Ba2In2O5 in C2/c, Zn substituting for In, 1 in 8; DFT (r2SCAN); calculated largest eigenvalue gap in the neighborhood of the Fermi level 0.832 eV; calculated energy separation between the highest filled and lowest empty states 0.407 eV; vs observed: Ba2In2O5 (Ima2): optical gap 2.94 eV (at an unstated temperature, by diffuse reflectance spectroscopy, on a polycrystal)
RuAl₂ in I4/mmm, mercury replacing aluminum (Hg_{Al}), Hg doping level: 5.56%; DFT (r2SCAN); lattice parameter a 3.130 Å; c 8.561 Å; ⟨dNN⟩ (dopant site, 14-fold coordination) 2.854 Å; atomic volume change ΔΩ/Ω0 1.904 %